DFT results

We ran DFT-r2SCAN on Hf3In5 (Cmmm) and found that its V/N is 21.7 Å³/atom. When IrLaZn (#74) is calculated with PET-OMAD-S (machine-learned potential), the V/N is 18.7 Å³/atom. When AgAs₂LiRa (#22) is calculated with PET-MAD-S 1.6 (machine-learned potential), the V/N is 23.9 Å³/atom. When InNi₆PdSbSn₃ (#25) is calculated with DFT-PBEsol, the V/N is 16.3 Å³/atom. We ran SevenNet-l3i5 (machine-learned potential) on Sr2NiSi3 (P-62m) and found that its V/N is 22.1 Å³/atom. When Au₃BaSi (#107) is calculated with DFT-PBEsol, the V/N is 21.8 Å³/atom. When Pb₅S₃Se₃Sn (#8) is calculated with DFT-r2SCAN, the V/N is 27.8 Å³/atom. In experiments on WO3 (P6/mmm), the volume is 14.99 Å³/atom (diffraction). When hexagonal WO3 (P6/mmm) is calculated with DFT-r2SCAN, the V/N is 15.1 Å³/atom.